How well do first-principles methods describe CsSc(HPO4)2 (P21/c)?

Volume. Measurements give 12.88 Å³/atom (295 K, diffraction). Calculations give 13.57 Å³/atom with MACE-MPA-0 (machine-learned potential), 12.93 Å³/atom with DFT-r2SCAN, 12.75 Å³/atom with DFT-PBEsol and 12.7 Å³/atom with r2SCAN+D3(BJ).